DFT results

PBEsol+D3(BJ) run on strontianite (SrCO3) [Pnma, #62], (001)-oriented surface, 16.8 Å film finished: valence band maximum below the vacuum level = 4.09 eV
GGA-PBEsol run on (001) NaSb surface [P2_1/c, #14], 16.4 Å film finished: valence band maximum below the vacuum level = 3.44 eV
GGA-PBEsol run on (100) SnGeSi surface [Imm2, #44], 8.2 Å film, hydrogen-capped finished: valence band maximum below the vacuum level = 4.46 eV
GGA-PBEsol run on (0001) ilmenite LiNbO3 surface, 18.9 Å film finished: valence band maximum below the vacuum level = 6.75 eV
revTPSS run on (111) vacancy-ordered double perovskite Cs2SnCl6 surface, 12.4 Å film finished: valence band maximum below the vacuum level = 6.88 eV
GGA-PBE run on (100) t-ZrO2 surface, 14.3 Å film (remark: doubtful: the cells may differ in a second way, such as a distortion that only some of them made, so their differences needn't come from the stated change) finished: valence band maximum below the vacuum level = 5.94 eV
GGA-PBEsol run on (010) GeSi3C surface [Cm, #8], 3.5 Å film finished: valence band maximum below the vacuum level = 5.16 eV
r²SCAN run on (11-20) ordered In0.5Al0.5N surface [P3m1, #156], 5.0 Å film finished: valence band maximum below the vacuum level = 5.28 eV
WC run on BAlNP [R3m], (11-20) surface, 6.3 Å film finished: valence band maximum below the vacuum level = 5.27 eV
rev-vdW-DF2 run on ScGe2SbS5 [P3m1], sheet, 1 layer (remark: doubtful) finished: valence band maximum below the vacuum level = 6.59 eV
GGA-PBEsol run on (001) beta-Bi2O3 surface, 8.3 Å film finished: valence band maximum below the vacuum level = 6.29 eV
GGA-PBEsol run on BPC2, (110)-oriented film, about 11 Å thick ({112} on the underlying tetragonal axes) finished: valence band maximum below the vacuum level = 5.05 eV
LDA run on Hf2ZrS3Se3 [Cm, #8], atomically thin sheet, 2 layers finished: valence band maximum below the vacuum level = 5.94 eV
GGA-PBEsol run on Ga6Te3SeS2, sheet (remark: doubtful) finished: valence band maximum below the vacuum level = 5.54 eV
PBE0@PBE run on schiavinatoite (BNbO4), (110)-oriented surface, 4.4 Å film finished: valence band maximum below the vacuum level = 9.43 eV
HSE06@PBE run on ZnPS3 [C2/m, #12], atomically thin sheet, 1 layer finished: valence band maximum below the vacuum level = 6.72 eV
GGA-PBE run on InAl2P3, (010)-oriented film, about 12 Å thick ({110} on the underlying cubic axes) finished: valence band maximum below the vacuum level = 5.53 eV
LDA run on WMoTe4 [C2/m], sheet, 2 layers finished: valence band maximum below the vacuum level = 4.92 eV
HSE run on CsCl, (001)-oriented film, about 14 Å thick, with Tl for the outermost Cs finished: valence band maximum below the vacuum level = 6.83 eV
PBE+D3(BJ) run on BiSbSe2Te [R3m, #160], atomically thin sheet, 2 layers finished: valence band maximum below the vacuum level = 5.28 eV
PBE+D3(BJ) run on 1T-SnSe2 [P-3m1], sheet, 2 layers finished: valence band maximum below the vacuum level = 5.93 eV
vdW-DF-C09 run on (010) TaNbO5 surface [Cm, #8], 7.7 Å film finished: valence band maximum below the vacuum level = 6.32 eV
PBE+D3(BJ) run on 4H-SnS2 [P6_3mc, #186], atomically thin sheet, 4 layers (remark: doubtful) finished: valence band maximum below the vacuum level = 6.60 eV [experiment: SnS2 (P-3m1): ionisation energy 6.54 eV]
LDA run on rhombohedral MoS2, atomically thin sheet, 3 layers (remark: doubtful) finished: valence band maximum below the vacuum level = 5.38 eV [experiment: MoS2 (2H monolayer, P63/mmc): ionisation energy 6.02 eV (monolayer, UPS)]
GGA-PBEsol run on GaAlO3 [R3m], (11-20) surface, 6.2 Å film finished: valence band maximum below the vacuum level = 6.84 eV
rev-vdW-DF2 run on (11-20) ordered AlP0.2As0.8 surface [R3m, #160], 6.0 Å film finished: valence band maximum below the vacuum level = 5.56 eV
GGA-PBEsol run on (11-20) ordered In0.5Al0.5As0.5Sb0.5 surface [P3m1, #156], 13.0 Å film finished: valence band maximum below the vacuum level = 4.92 eV
rSCAN run on (100) rutile GeO2 surface, 8.9 Å film finished: valence band maximum below the vacuum level = 8.96 eV
HSE run on (001) NaAsF6 surface [Fm-3m, #225], 4.0 Å film finished: valence band maximum below the vacuum level = 11.28 eV
GGA-PBEsol run on (11-20) ordered Mg0.5Zn0.5Te surface [R3m, #160], 6.6 Å film finished: valence band maximum below the vacuum level = 5.45 eV
r2SCAN+D3(BJ)-ATM run on (11-20) rhombohedral perovskite LaAlO3 surface, 10.7 Å film finished: valence band maximum below the vacuum level = 6.46 eV
r2SCAN+D3(BJ) run on ordered GaTe0.5S0.5 [R3m, #160], atomically thin sheet, 1 layer (remark: doubtful) finished: valence band maximum below the vacuum level = 5.65 eV